Calculated properties

1. Fe3Co2Pd (P-3m1, No. 164): WC magnetization M 2.0 μ_B/atom
2. BaScCo2O5 (P4/nmm, No. 129): r2SCAN meta-GGA magnetization M 0.1 μ_B/atom
3. MgFeTe2 (P3m1, No. 156): DFT (PBEsol) magnetization M 0.9 μ_B/atom
4. Ti4MgZnS8 (F-43m): WC (remark: doubtful) magnetization M 0.0 μ_B/atom
5. LiMn2O4 (Imma, No. 74): HSE03 (remark: not the ground state) magnetization M 1.0 μ_B/atom
6. Ti2NbVO8 (Cmm2, No. 35), at 12 GPa: DFT (PBEsol) magnetization M 0.2 μ_B/atom
7. LaMn2PbO6 (R32, No. 155): r2SCAN meta-GGA magnetization M 0.7 μ_B/atom [expt.: La0.5Pb0.5MnO3 (alloy, R-3c): saturation moment per atom 0.63 μB (dc magnetometry)]
8. MnFeSeTe (Pmm2, No. 25): r²SCAN+rVV10 magnetization M 1.1 μ_B/atom
9. Ba2HfRuO6 (P4/mmm, No. 123), -1.6% biaxial strain in the (001) plane: DFT (PBEsol) (remark: not the ground state) magnetization M 0.1 μ_B/atom
10. Sr3CrAlO6 (R-3c): r2SCAN meta-GGA magnetization M 0.0 μ_B/atom
11. MnFe2CoPt8 (Pmm2, No. 25): WC magnetization M 1.2 μ_B/atom
12. MnSnO4 (Cmmm): LDA+U magnetization M 0.5 μ_B/atom
13. V2S2SeTe (P3m1), on the lattice of Sn2S2SeTe: PBE+D3(BJ) magnetization M 0.4 μ_B/atom
14. LaBi2RuO6 (R3, No. 146): SCAN magnetization M 0.1 μ_B/atom
15. VNbO4 (Pc), +1.6% biaxial strain in the (001) plane, other dimensions held: r2SCAN meta-GGA magnetization M 0.3 μ_B/atom
16. MnRh3Pd3P4 (Amm2, No. 38): DFT (PBE) magnetization M 0.0 μ_B/atom
17. RuCo7 (P4/mmm, No. 123): vdW-DF-C09 magnetization M 1.1 μ_B/atom
18. IrRuCo2 (P4/mmm, No. 123), on the lattice of TaRuCo2: DFT (PBE) magnetization M 0.5 μ_B/atom
19. CuNi2O3 (C2/m, No. 12), -2.4% uniaxial strain along [001], other dimensions held: DFT (PBEsol) magnetization M 0.1 μ_B/atom
20. Mg7EuRu4Fe (Imm2, No. 44): PBE+U magnetization M 0.3 μ_B/atom
21. VMoSSe3 (P3m1, No. 156): PBE+D3(BJ) magnetization M 0.1 μ_B/atom
22. VOBr, two-dimensional crystal, +1% biaxial strain in its plane: optB86b-vdW+U magnetization M 0.7 μ_B/atom
23. MnTiO3 (R3c), -2.25% biaxial strain in the (0001) plane: r2SCAN meta-GGA magnetization M 0.0 μ_B/atom
24. Ba3NiP2O9 (P63/mmc, No. 194): PBE+U magnetization M 0.1 μ_B/atom
25. Co4HfZrNi4 (Cmmm): DFT (PBE) magnetization M 0.6 μ_B/atom
26. NaTi2V3O8 (Cm, No. 8): PBE+U magnetization M 0.1 μ_B/atom
27. TiTa2WCo8 (P3m1, No. 156): revTPSS magnetization M 0.4 μ_B/atom
28. FeCoB2 (P21/m, No. 11), +3.6% shear strain between [100] and [010]: DFT (PBEsol) magnetization M 0.3 μ_B/atom
29. FeSO4 (Pnma, No. 62), +3% uniaxial strain along [001]: DFT (PBEsol) magnetization M 0.7 μ_B/atom
30. Ge2VSbTe5 (P3m1, No. 156), +0.5% uniaxial strain along [11-20]: DFT-LDA magnetization M 0.2 μ_B/atom
31. Fe5NiO8 (R-3m, No. 166), +1.5% biaxial strain in the (10-10) plane, other dimensions held: DFT (PBE) (remark: not the ground state; doubtful) magnetization M 0.7 μ_B/atom
32. Cs2Cr2V2O9 (P1, No. 1): PBE+U magnetization M 0.4 μ_B/atom